Simulation summary

Formula; Symmetry; Case; Method; Volume per atom [A^3/atom]; experiment
4H-CGe; -; +2% biaxial strain parallel to (0001); SCAN; 12.4; -
ZrMoP2; Imm2; -; DFT-PBEsol; 16.0; -
Cl3CuLi2; P-3m1; -; optB88-vdW; 17.1; -
ordered GaP0.25As0.75; Amm2; -; DFT-PBE; 23.0; -
ThOs2Si2; I4/mmm; -1.5% uniaxial strain along [001]; DFT (r2SCAN); 17.3; -
Al4Ni2W3; C222; 7.5 GPa; PET-OMat-S (machine-learned potential); 13.8; -
BaCdFP; P4/nmm; -; DFT-PBE; 23.0; -
CoMoW2; Fm-3m; -; EAM (force field); 15.0; -
Ga3Al2P3Sb2; R3m; -; PET-OMat-S (machine-learned potential); 24.4; -
WMo3S8; Imm2; -2.25% biaxial strain in the (010) plane; PET-OMat-S+D3(BJ) (machine-learned potential); 16.9; -
CN4Ti4W; Imm2; -; SevenNet-0 (machine-learned potential); 9.8; -
Ag2Sr; Fd-3m; -; DFT-PBE; 25.0; Ag2Sr (Imma): volume 25.57 Å³/atom (diffraction)